Co2 Pd12 Rh1 [C2/m, no. 12] | r²SCAN | spin polarization around the Fermi energy -39.68 % | largest on-site spin moment 2.293 μ_B
BaMgAu2Zn2 [P-3m1], (10-10) surface, 3.9 Å film | HSE (remark: doubtful) | electron work function 3.93 eV
Cs1 La1 Te2 [R3m, no. 160], (11-20) face, 9.3-Å-thick slab | HSE | average nearest-neighbor distance 3.261 Å | film thickness (nucleus to nucleus) 7.723 Å | min. internuclear distance 3.054 Å
CaSnO3 [R-3], Na substituting for Ca, 1 in 8 | r²SCAN | calculated largest gap near E_F 3.766 eV | calculated electronic gap between occupied and empty levels 0.000 eV [measured: undoped CaSnO3 (R-3): band gap 4.4 eV (powder, optical absorption)]
Zr3C2S [P63/mmc], neutral Zr vacancy (3-fold site), 48-atom cell | AM05 | DOS near E_F (about ±0.4 eV) 0.212 states/eV per atom
Nb2 Si2 V1 [P4/mbm, no. 127], (101) face, 12.4-Å-thick slab | BEEF-vdW | calculated band gap 0.00 eV
orthorhombic LaTaO4, Pd_Ta center, 25% Pd substitution | HSE | a-axis lattice constant 3.898 Å | length of lattice vector b 14.79 Å | lattice parameter c 5.614 Å | average distance from the impurity site to the 6 nearest atoms 1.983 Å | atomic volume change ΔΩ/Ω_0 -1.529 %
As2 Rh2 Sr1 [I4/mmm, no. 139], Sb_As center, 1 in every 10 substituted | MACE-MPA-0 (machine-learned potential) | energy of substitution 0.30 eV
B2 V1 W2 [P4/mbm, no. 127], Vac_W^0 center, cell size N_atoms = 30 | r²SCAN | average outward displacement of the defect's nearest neighbors -0.030 Å | maximum change in position of a host atom 0.055 Å
Ge1 La1 Mg2 Sn1, (100) surface slab, thickness ≈ 9 Å | GGA-PBEsol | electron work function 3.68 eV
CaYPd4Al2 [P-6m2], La substituting for Y, 1 in 4 | r²SCAN | a-axis lattice constant 4.339 Å | lattice parameter c 9.491 Å | average distance from the impurity site to the 8 nearest atoms 3.027 Å | atomic volume change ΔΩ/Ω_0 1.312 %
Cd4 Hg1 O5 [C2/m, no. 12] | MACE-MPA-0 (machine-learned potential) (remark: without LO-TO splitting) | maximum zone-center phonon frequency (no LO-TO splitting) 387 cm^-1